compound  space group  case  functional  mean atomic volume [Å³/atom]  experiment
cubic RuCu7  Fm-3m  -  r2SCAN  11.8  -
VIrRh  P63/mmc  -  HSE06  13.5  -
rhombohedral LiZnH3  R-3c  -  r²SCAN+D3(BJ)  9.2  -
monoclinic Ca2Sn3O8  C2/m  +2% uniaxial strain along [010]  r2SCAN  14.0  -
Ta3In  Pm-3n  at 6 GPa  MACE-MPA-0 (machine-learned potential)  17.7  -
orthorhombic HfTi2CuAu2Al3  Amm2  -  r2SCAN  16.6  -
Bi2Pd  I4/mmm  -  r2SCAN  25.3  volume 24.46 Å³/atom (diffraction)
InAl5As3Sb3  P3m1  -0.5% biaxial strain in the (11-20) plane  LDA  26.0  -
hexagonal CoCN2  P63/mmc  -  r2SCAN  8.8  -
Ag2ZnGeTe4  I-42m  -  HISS  30.4  -
rhombohedral PdPt2Bi2  R-3m  -  HISS  21.0  -
tetragonal SrAuZn3  I4mm  -  PET-OMAD-S (machine-learned potential)  20.1  -
rhombohedral Li3MoS3F3  R3  -  PBEsol  14.9  -
monoclinic ordered Cd0.25Zn0.75Se0.5S0.25Te0.25  Cm  -  HSE06  25.1  -
tetragonal LaNaOSe  P4/nmm  -  LDA  20.0  -
tetragonal V2RuNiSn2  I-42d  -  PBEsol  17.0  -